First-principles data

TASK run on rhombohedral stannic sulfide [R-3m] (remark: doubtful) finished: hole eff. mass (directional harmonic avg.) = 0.733 mₑ
vdW-DF2 run on CoRu2Ni3Si6 [P4mm] finished: mean atomic volume = 13.1 Å³/atom
r²SCAN run on trigonal LaCu3P2 [P-3m1] finished: near-Fermi-level density of states (DOS, window half-width ≈ 0.2 eV) = 0.070 states/eV per atom
PBEsol+D3(BJ) run on stannite Cu2CdSnS4 [I-42m] finished: mean atomic volume = 20.3 Å³/atom
LDA run on ZnSe [P42/mnm], +0.75% biaxial strain in the (100) plane finished: hole eff. mass (directional harmonic avg.) = 0.343 mₑ [expt.: unstrained ZnSe (phase not stated): hole mass 0.6 m_e (300 K, zincblende and wurtzite not distinguished)]
HISS run on monoclinic Ti2ZrMoSe8 [C2/m], -1.5% (100) biaxial strain finished: theoretical bandgap = 0.00 eV
r²SCAN run on orthorhombic LuGa2Al4P7 [Imm2] finished: formation energy per atom = -0.71 eV/atom
r²SCAN run on orthorhombic In2S2Te [Immm] finished: lattice parameter a = 3.916 Å, length of lattice vector b = 5.405 Å, cell parameter along the c axis = 12.94 Å, calculated density = 5.110 g cm⁻³, avg. NN distance rNN = 2.661 Å
HSE run on tetragonal MgInAlSe4 [I-4] finished: theoretical bandgap = 2.83 eV
r2SCAN+D4 run on monoclinic C12H12O4 [C2/m], at 1.5 gigapascals finished: mean atomic volume = 7.9 Å³/atom [expt.: C12H12O4 (C2/m) at ambient pressure: volume 9.20 Å³/atom (293 K, diffraction)]
r2SCAN+rVV10 run on tetragonal Au8Ag [I4/mmm] finished: near-Fermi-level density of states (DOS, window half-width ≈ 0.2 eV) = 0.235 states/eV per atom
SevenNet-l3i5 (machine-learned potential) run on TlYbF3 [Pm-3m] (remark: without LO-TO splitting) finished: maximum zone-center phonon frequency (no LO-TO splitting) = 367 1/cm
HSE run on trigonal RbFeGaF6 [P312], applied [0001]–[1-100] shear of +2.4% (remark: doubtful: the cells may differ in a second way, such as a distortion that only some of them made, so their differences needn't come from the stated change) finished: E_strain = 0.294 meV atom⁻¹
GGA-PBEsol run on orthorhombic TiVCu [Cmmm] finished: near-Fermi-level density of states (DOS, window half-width ≈ 0.2 eV) = 1.015 states/eV per atom, isotropic shear modulus μ (Hill approximation) = 32.10 GPa, Hill Young's modulus EH = 89.96 GPa, isotropic Poisson ratio (VRH) = 0.401, isotropic aggregate VP = 5.404 km/s, transverse elastic wave velocity in the polycrystal = 2.196 km/s
GGA-PBEsol run on trigonal lanthanum lutetium oxide [P3m1] (remark: without LO-TO splitting) finished: maximum zone-center phonon frequency (no LO-TO splitting) = 516 1/cm
LDA run on trigonal B3AlNAs3 [P3m1] finished: near-Fermi-level density of states (DOS, window half-width ≈ 0.2 eV) = 0.282 states/eV per atom
GGA-PBEsol run on rhombohedral BiTiF6 [R-3] finished: mean atomic volume = 16.5 Å³/atom
GGA-PBEsol run on monoclinic GaAl5P4As2 [Cm], (001) in-plane biaxial strain of +2%, no out-of-plane cell relaxation finished: hole eff. mass (directional harmonic avg.) = 0.320 mₑ, E_strain = 9.581 meV atom⁻¹, average in-plane stress (tensile positive) = 3.513 GPa
r²SCAN run on tetragonal La2Zn5Sn3 [P-4m2], same cell size and shape as La2Zn5Ga3 finished: theoretical bandgap = 0.00 eV
GGA-PBEsol run on V3Se4 [P-1], +1.5% uniaxial strain along [100] finished: near-Fermi-level density of states (DOS, window half-width ≈ 0.4 eV) = 0.625 states/eV per atom, highest spin magnetic moment among all atomic sites = 1.594 μB, E_strain = 1.684 meV atom⁻¹, uniaxial stress (+ tensile, − compressive) = 2.103 GPa
GGA-PBEsol run on orthorhombic tridymite (silicon(IV) oxide) [C222_1], applied [001]–[100] shear of +3.6% finished: E_strain = 1.390 meV atom⁻¹, shear component of the stress tensor = 0.810 GPa
GGA-PBEsol run on MgLaYAl [P4/nmm] finished: mean atomic volume = 26.3 Å³/atom
r2SCAN+rVV10 run on monoclinic C5H8F4N2O [C2/c] finished: mean atomic volume = 8.4 Å³/atom [expt.: volume 9.04 Å³/atom (93 K, diffraction)]
rev-vdW-DF2 run on Sn4S2OSe3Te2 [Pm], +2.4% biaxial strain in the (001) plane, other dimensions held finished: theoretical bandgap = 0.00 eV